ordered Rb0.5Na0.5Br [R-3m]
functional: HSE06
bulk modulus B: 16 GPa

MgY2SiN4 [I-42m]
functional: HSE06
calculated electronic band gap: 2.36 eV

YNiIn2 [Cmcm]
functional: SOGGA11
D(E) averaged from about 0.4 eV below to about 0.4 eV above EF: 0.511 states/eV per atom

InFeF6 [P-1], -1% strain applied along the [11-20] axis
functional: PBEsol0
atomic volume: 14.1 Å^3/atom

germanium disulphide [P63mc]
functional: LDA
atomic volume: 18.6 Å^3/atom
measured: GeS2 (I-42d): volume = 22.88 Å³/atom (diffraction)

LaAuSe2 [C2/m], -3% biaxial strain parallel to (001)
functional: r²SCAN+D3(BJ)
calculated electronic band gap: 1.01 eV

Pb3MgPtTe5 [R3m]
functional: r²SCAN+SOC
D(E) averaged from about 0.2 eV below to about 0.2 eV above EF: 0.391 states/eV per atom

Ta10NiIr [P-1]
functional: r²SCAN
formation energy: -0.17 eV atom⁻¹

Cs2HgI [Cmcm]
functional: LDA
remark: doubtful: it includes the strain energy of another functional's geometry
formation energy: -0.97 eV atom⁻¹

InGa2AlSb4 [Pmm2]
functional: r²SCAN
hole conductivity effective mass (directional harmonic mean): 0.092 m₀

MnPd5P [P4/mmm]
functional: PET-OMat-S (machine-learned potential)
shear modulus (VRH average): 56.28 GPa
Hill-averaged Young's modulus: 150.1 GPa
elastic constant C11: 208.5 GPa
elastic constant C12: 137.7 GPa
elastic constant C13: 107.7 GPa
elastic constant C33: 227.6 GPa

SrOs2O6 [P-31m]
functional: r²SCAN
lowest zone-center optical phonon frequency (negative if imaginary): 101.8 cm-1